Calculated properties

With PBE, we obtain for Dy7Co3B8 (space group P6/mmm, #191) a V/N of 14.6 A^3/atom.
Calculations on HfWC (space group P3m1) with r2SCAN (remark: doubtful: it includes the strain energy of another functional's geometry) yield a formation energy from the elements of -0.51 eV/atom.
With PBEsol, we obtain for Li2BiNbSe6 (space group P4/m, #83) a V/N of 25.3 A^3/atom.
Calculations on a two-dimensional (2D) nanosheet of ZrSSe with PBEsol yield an E_vac − E_CBM of 5.26 eV.
With PBEsol, we obtain for Al2PAs (space group R3m) a CBM effective mass of 0.31 mₑ.
Calculations on BaAg2O2 (space group I41/amd, #141) (ε_biax = +1% in the (110) plane, all other strains zero) with PBEsol yield a theoretical minimum vertical band gap of 1.760 eV.
Calculations on GeBi4Te7 (space group P-3m1, #164) (-1.5% [0001] uniaxial strain) with rev-vdW-DF2 yield a V/N of 33.1 A^3/atom.
With r2SCAN, we obtain for Hf3W3Zr2C4 (space group P3m1) (+3.6% biaxial strain in the (0001) plane) a theoretical bandgap energy of 0.00 eV.
Calculations on InGaBi2 (space group P-4m2) with PBE yield a minimum optical phonon frequency ω_min at the Γ point (imaginary modes negative) of 25.59 cm⁻¹.
Calculations on NbN (space group Fm-3m, #225) with rev-vdW-DF2 yield a longitudinal wave speed c_L in a polycrystal of 7.686 km/s, a v_t (polycrystal) of 3.938 km/s and a θ_D from elastic constants of 593.2 K. Experimentally, NbN (Fm-3m) has a Debye temperature of 363 K (calorimetric, heat capacity). Experimentally, NbN (hexagonal epsilon-NbN, P63/mmc) has a longitudinal speed of sound of 8.77 km/s (ceramic, 300 K, ultrasonic interferometry) and a transverse speed of sound of 4.91 km/s (ceramic, 300 K, ultrasonic interferometry).
Calculations on VHfTaC3 (space group P-3m1, #164) (0% unlike-species pairs, P-3m1 ordering) with PET-OMAD-S (machine-learned potential) yield a V/N of 10.6 A^3/atom.
With MACE-MPA-0 (machine-learned potential), we obtain for Co2RuNi (space group Cmmm) a formation energy from the elements of 0.15 eV/atom.
With r2SCAN, we obtain for Cd3S2Se (space group P3m1) (-2% biaxial strain in the (0001) plane) a theoretical bandgap energy of 1.03 eV.
Calculations on α-cristobalite SiO2 with PBE+D3(BJ)-ATM yield a V/N of 14.0 A^3/atom. Experimentally, it has a volume of 14.27 Å³/atom (diffraction).
Calculations on Co7AuIn4 (space group P-6m2) (at 8 GPa) with SevenNet-l3i5 (machine-learned potential) yield a V/N of 14.1 A^3/atom.
With MACE-MPA-0+D3(BJ) (machine-learned potential), we obtain for ordered Mg0.5Zn0.5Te (space group P-4m2, #115) a V/N of 30.9 A^3/atom.